First-principles data

Crystal; Space group; System; Method; Remark; Result; measured
L10-ordered GaMn; -; -; r²SCAN; -; magnetic moment per atom 1.41 μB/atom; -
rhodplumsite (Pb₂Rh₃S₂); -; Cl_S defect, site fraction 1/8; LDA; doubtful: it includes the strain energy of another functional's geometry; substitution energy 0.43 eV; -
bcc vanadium; -; -; PET-OMAD-S (machine-learned potential); -; cell volume per atom 12.9 Å³/atom; volume = 13.88 Å³/atom (diffraction)
Ge₃Si₅Sn₂; R3m, No. 160; -; PET-OMat-S (machine-learned potential); -; E_form 0.12 eV/atom; -
rutile WO2; P42/mnm; (100) surface, 10.0 Å film; AM05; -; mean density of states in a window of roughly ±0.2 eV centred on EF 0.320 states/eV per atom; -
MgO₆Zn₅; P31m, No. 157; F_O defect (site 2 of 3), site fraction 1/18; RPBE; doubtful: it includes the strain energy of another functional's geometry; substitution energy -0.13 eV; -
CsRb; -; (010) slab, thickness ≈ 13 Å, indices referred to the ordered cell, Ba substituted for the outermost Cs; PW91; -; vacuum work function 2.20 eV; -
lutetium tantalate; C2/m, No. 12; -; r²SCAN; -; average distance between Lu and its 6 nearest neighbours 2.226 angstrom; -
Al₂SeTe; R3m, No. 160; Liᵢ⁰ defect, 28-atom supercell; optB86b-vdW; doubtful: the moment doesn't fit the electron count, so bands are partly filled on this k-mesh; "total spin moment ms of the cell 0.761 μ_B; largest single-site spin moment (m_max) 0.009 μ_B"; -
CdSe₂Zn(112̄0) surface; P3m1, No. 156; 8.4 Å thick film; Stillinger-Weber (force field); -; surface formation energy 0.83 J/m²; -
Mg₂Si₂Zn(0 0 1) surface; P2/c, No. 13; 13.3 Å thick film; PBE; -; mean density of states in a window of roughly ±0.2 eV centred on EF 0.184 states/eV per atom; -
Mg2CdZnO4; R3m; (11-20) surface, 4.7 Å film; vdW-DF; -; surface formation energy 1.63 J/m²; -
body-centered cubic strontium(0 0 1) surface; -; 11.7 Å thick film; r²SCAN; -; "average nearest-neighbor distance ⟨dNN⟩ 4.183 angstrom; extent of the slab's atomic coordinates along the surface normal 9.798 angstrom; minimum interatomic distance 4.157 angstrom"; -
chalcopyrite silver gallium sulfide(1 1 0) surface; I4̄2d, No. 122; 4.0 Å thick film; PBE+D3(BJ); -; E_vac − E_CBM 3.75 eV; -
B1 zinc oxide(0 0 1) surface; -; 8.5 Å thick film; PBEsol+D3(BJ); -; surface formation energy 1.48 J/m²; -
iron; Fd3̄m, No. 227; -; PBE; -; magnetic moment per atom 2.34 μB/atom; Fe (Im-3m): saturation moment per atom = 2.22 μB (bulk)
BaSrF2Cl2; Imma; (110) surface, 4.3 Å film; revTPSS; -; E_vac − E_CBM 1.62 eV; -
Al₂GaInN₄; I4̄, No. 82; v_Al⁰ defect (site 1 of 2), 32-atom supercell, elemental reference states; PET-OMat-S (machine-learned potential); -; E_f 9.08 eV; -
Mo₄W(1 1 0) surface; I4/m, No. 87; 14.8 Å thick film; r²SCAN; -; computed band-gap energy 0.00 eV; -
cubic barium metaplumbate; -; -; PBEsol; -; incompressibility 112 GPa; -
Hf₃S₅Se; Cm, No. 8; -; optB88-vdW; -; computed band-gap energy 0.84 eV; Hf3S5Se (alloy, P-3m1): band gap = 1.73 eV (300 K, optical absorption edge)
Al₂SSe(1 0 0) surface; Pmn2₁, No. 31; 5.6 Å thick film; HSE06@PBE; -; computed band-gap energy 1.27 eV; -
iron triantimonide skutterudite; -; Ag_Fe defect, site fraction 1/8; PBEsol; -; largest single-site spin moment (m_max) 0.930 μ_B; -
Br₃ClCr₄O₄; -; 2D sheet; PBE+U; doubtful: it includes the strain energy of another functional's geometry; ΔE_mix vs. isostructural 2D CrOBr and 2D CrOCl -0.631 meV per atom; -
Pb₃S₄SeSn₂; R3m, No. 160; -; PET-MAD-S 1.6 (machine-learned potential); -; incompressibility 54 GPa; -
Al₃Br₂GaP₂; -; 2D sheet; PBEsol; doubtful; vacuum work function 4.68 eV; -
Al₄GaP₅; I4̄, No. 82; -; PET-OMat-S (machine-learned potential); -; c44 61.48 GPa; -
GeSb₂Se₂Te₂; R3̄m, No. 166; -; MACE-MPA-0 (machine-learned potential); -; E_form -0.05 eV/atom; -
AgLi(101̄0) surface; P6₃/mmc, No. 194; 7.6 Å thick film; PW91; -; vacuum work function 3.17 eV; -
1T-tin diselenide; P3̄m1, No. 164; 2D sheet, 3 layers thick; HSEsol; -; E_vac − E_CBM 5.26 eV; SnSe2 (P-3m1): electron affinity = 5.18 eV (n-type)
CoFe; P21/m; (010) surface, 8.0 Å film; MACE-MPA-0 (machine-learned potential); -; surface formation energy 2.43 J/m²; -
orthorhombic Sb2Se3; Pnma; -; rev-vdW-DF2; -; computed minimum direct band gap 0.788 eV; smallest direct gap = 1.22 eV